DFT results

r²SCAN+U run on Magnéli phase V5O9 finished: magnetic moment per atom = 0.50 μB per atom
DFT (r2SCAN) run on SrCo4B4 (space group P4_2/n) finished: G-modulus = 116 GPa, modulus of elasticity = 290 GPa
derived from the RPA on the volume (on r²SCAN's orbitals) run on Th2Pt4P3 (space group I-4m2) finished: Th mass concentration at the RPA equilibrium volume = 4.65 g/cc
DFT (r2SCAN) run on MnZnGa (space group P63/mmc) finished: formation energy = -0.11 eV/atom
DFT (PBEsol) run on TiV5(101) slab (space group P-1) finished: surface energy σ = 2.75 J/m2
hybrid DFT (HSE06) run on LaMoO3 (space group Pnma) finished: calculated E_gap = 2.59 eV
hybrid DFT (HSE06) run on K2Na4Be2O5 (space group P4_2/mnm) finished: calculated minimum direct band gap = 4.19 eV
DFT (r2SCAN) run on NaBC (space group P6_3/mmc) finished: formation energy = -0.12 eV/atom
DFT (r2SCAN) run on BiMnO3 (space group Pnma) finished: maximum local magnetic moment = 3.43 μ_B, μ_0M = 0.79 T, magnitude of the spin polarisation of the Fermi-level density of states = 100 %, energy gain of the FM state over the most stable alternative spin configuration = 26 meV per magnetic atom; vs experimental value: BiMnO3 (monoclinic perovskite, C2): ordered moment 3.2 μB (for Mn, 20 K, neutron powder diffraction); BiMnO3 (phase not stated): saturation moment per atom 0.72 μB (polycrystal, bulk)
r²SCAN+rVV10 run on Li3P11 (space group Cm) finished: formation energy = -0.32 eV/atom
DFT (r2SCAN) run on YFeCo (space group Imma) finished: calculated E_gap = 0.00 eV
DFT (r2SCAN) run on Nd2(CN2)3 (space group R-3c) finished: ρ_calc = 3.37 g/cc, E_hull (compound itself excluded from the hull) = 45 meV/atom
DFT (r2SCAN) run on LiCdCl3 (space group P2_1/m) finished: G-modulus = 9 GPa, modulus of elasticity = 24 GPa
G0W0 with spin-orbit coupling run on CdZn4Se5 (space group I-4m2) finished: calculated E_gap = 2.32 eV; vs experimental value: Cd0.2Zn0.8Se (alloy, zincblende, F-43m): band gap 2.37 eV (film, 300 K, spectroscopic ellipsometry)
DFT (r2SCAN) run on ScTaC (space group P-3m1) finished: formation energy = -0.64 eV/atom
PBEsol+DMFT at 600 K with a fixed double counting run on MnIn4 (space group Im-3m) finished: magnetic-ion contribution to the states at the poorer edge of the DMFT gap (0 if there is no gap or a wide band sets it) = 0.00 %
r²SCAN+rVV10 run on BaSrNI (space group R-3m) finished: formation energy = -1.32 eV/atom
DFT (r2SCAN) run on GdZnSn (space group P63/mmc), (0001) surface finished: workfunction = 2.36 eV
r²SCAN+U run on norrishite (KLiMn2Si4O12) finished: magnetic moment per atom = 0.00 μB per atom
DD-r²SCANH with spin-orbit coupling run on α-BaZn2As2 (space group Pnma) finished: calculated E_gap = 0.79 eV; vs experimental value: BaZn2As2 (tetragonal ThCr2Si2-type (beta), I4/mmm): band gap 0.23 eV (ceramic, four-probe dc conductivity)
AFQMC on cohesion (against r²SCAN) run on clinopyroxene MgGeO3 finished: change in cohesive energy on going from DFT to auxiliary-field QMC = 0.01 eV/atom
hybrid DFT (HSE06) run on Mn2Fe3Cr(PO4)6 (space group P1) finished: calculated minimum direct band gap = 2.20 eV, ρ_calc = 3.52 g/cc, E_hull (compound itself excluded from the hull) = 63 meV/atom
DFT (r2SCAN) run on Co5Al6 (space group P-3m1) finished: G-modulus = 108 GPa, modulus of elasticity = 262.3 GPa
DFT (r2SCAN) run on Sr3AsN (space group Pm-3m) finished: calculated volume deformation potential a_V of the bandgap = 2.17 eV, hydrostatic pressure coefficient of E_g = -41.5 meV per GPa, calculated dE_g^dir/d ln V = 2.17 eV